Simulation summary

formula; space group; system; functional; remark; result; measured
Ca2InSb; #38; -; DFT-PBEsol; -; ΔH_f -0.7 eV per atom; -
Na2Cu4S3; C2/m; -; DFT-r2SCAN; -; average volume per atom 16 A^3/atom; volume 16.50 Å³/atom (diffraction)
Mo4S3Se3Te2; #6; -; DFT-PBEsol; doubtful: it includes the strain energy of another functional's geometry; ΔH_f -0.7 eV per atom; -
Pt2Pd2GeSi3; #6; -; WC; -; density of electronic states g(E) within roughly 0.2 eV on either side of the Fermi level 0.278 states/eV per atom; -
MnFeNi; #107; under biaxial strain of +1.5% in the (001) plane, other dimensions fixed; DFT-PBEsol; doubtful: the cells may be in different spin or electronic states, so their differences needn't come from the stated change; magnetic moment per atom 0.2 μ_B/atom; -
VReSTe3; #156; under 2 GPa pressure; r2SCAN+D3(BJ); -; "unit-cell parameter a 3.427 angstrom; cell parameter along the c axis 12.76 angstrom; crystallographic density D_x 8.345 g/cm^3; ⟨d_NN⟩ 2.570 angstrom"; -
CrZrCN; Cm; -; DFT-PBEsol; -; ΔH_f -0.8 eV per atom; -
PdNi2; #139; antiferromagnetic order between adjacent (110) planes; DFT-PBE; -; average volume per atom 12 A^3/atom; -
Bi3Te2Se; #156; -3% axial strain in the [1-100] direction; DFT (LDA); -; "elastic strain energy 5.111 meV/atom; axial stress under uniaxial loading (tensile positive) -1.730 GPa"; -
ordered AlAs0.25Sb0.75; #65; -; PET-OMat-S (machine-learned potential); -; average volume per atom 21 A^3/atom; -
ordered Mo0.5W0.5O3; #123; +1% biaxial strain parallel to (001); DFT-PBEsol; -; average volume per atom 14 A^3/atom; -
perovskite KMgF3; #221; -; WC; -; bulk modulus B 71 GPa; bulk modulus 75.1 GPa (adiabatic)
Hg4GeS6; #9; +0.75% biaxial strain parallel to (001); PET-OMAD-S+D3(BJ) (machine-learned potential); -; "elastic strain energy 0.550 meV/atom; mean in-plane stress (negative in compression) 0.537 GPa"; -
hexagonal Gd2O3; -; -; DFT-PBEsol; -; "unit-cell parameter a 3.705 angstrom; cell parameter along the c axis 5.834 angstrom; crystallographic density D_x 8.678 g/cm^3; ⟨d_NN⟩ 2.299 angstrom; shortest distance between gadolinium and a neighbouring atom 2.229 angstrom"; Gd2O3 (phase not stated): density 7.41 g/cm³ (theoretical (fully dense))
ordered Sn0.5Si0.5O2; #166; under 4 GPa pressure; rigid-ion Morse (force field); -; average volume per atom 22 A^3/atom; -
rocksalt HfN; #225; -; optB86b-vdW; -; average volume per atom 12 A^3/atom; volume 11.53 Å³/atom (diffraction)
thortveitite-type Y2Si2O7; -; +0.5% axial strain in the [001] direction; DFT-PBE; -; theoretical E_g^dir 4.899 eV; -
Cu2CrNb2O8; #15; -; PBE+U; -; "unit-cell parameter a 19.47 angstrom; unit-cell edge length b 5.815 angstrom; cell parameter along the c axis 5.253 angstrom; angle between the a and c axes of the conventional cell 90.90 deg"; -
ordered Ge0.1Si0.9; #160; -; AM05; -; CBM effective mass 0.27 mₑ; -
CuAlCr2Te6; #146; -; MACE-MPA-0 (machine-learned potential); -; average volume per atom 25 A^3/atom; -
MoPtS4; #164; +1% axial strain in the [0001] direction; PBE+D3(BJ); -; average volume per atom 18 A^3/atom; -
Cd2Zn2S3Te; Pmmm; on the lattice of Cd2Sn2S3Te; DFT (LDA); -; density of electronic states g(E) within roughly 0.2 eV on either side of the Fermi level 0.215 states/eV per atom; -
RbOH; Cmcm; +2% biaxial strain in the (001) plane; DFT-r2SCAN; -; average volume per atom 17 A^3/atom; -
Pb2Se2VO8Cl; #4; -; DFT-PBEsol; doubtful; CBM effective mass 2.07 mₑ; -
HfZr2CN2; C2; C2 order with 56% unlike pairs; PET-OMAD-S (machine-learned potential); -; "Hill-averaged shear modulus G_H 150.5 GPa; isotropic Young's modulus in the Voigt–Reuss–Hill (VRH) scheme 372.2 GPa; maximum phonon frequency at Γ (simulation cell) 626.3 1/cm; energy per atom referenced to the Imm2 atomic arrangement -1.606 meV/atom"; -
TaMoGeSi3; Amm2; -; DFT-PBEsol; -; "unit-cell parameter a 4.603 angstrom; unit-cell edge length b 4.606 angstrom; cell parameter along the c axis 8.053 angstrom; crystallographic density D_x 8.438 g/cm^3; ⟨d_NN⟩ 2.651 angstrom; shortest center-to-vertex distance in the Mo coordination polyhedron 2.652 angstrom"; -
CaPbSn2O6; #99; -; SevenNet-l3i5 (machine-learned potential); -; frequency of the lowest Γ-point optical mode (negative values denote imaginary frequencies) -42.10 1/cm; -
Mn6InGaC2; P4/mmm; -; DFT-r2SCAN; -; "density of electronic states g(E) within roughly 0.2 eV on either side of the Fermi level 0.545 states/eV per atom; spin polarisation of the electronic states near the Fermi level -23.80 %; maximum spin magnetic moment on a single atom 3.212 μ_B"; -
AuCuPd; P2/m; -; MACE-MPA-0 (machine-learned potential); -; average volume per atom 15 A^3/atom; -
ordered CsCl0.5Br0.5; #166; -; DFT-PBEsol; -; ΔH_f -2.0 eV per atom; -
Ge2BiSbTe5; #160; -; optB88-vdW; -; average volume per atom 34 A^3/atom; -
ordered Nb0.8Ta0.2N; #166; -; AM05; -; density of electronic states g(E) within roughly 0.2 eV on either side of the Fermi level 0.451 states/eV per atom; -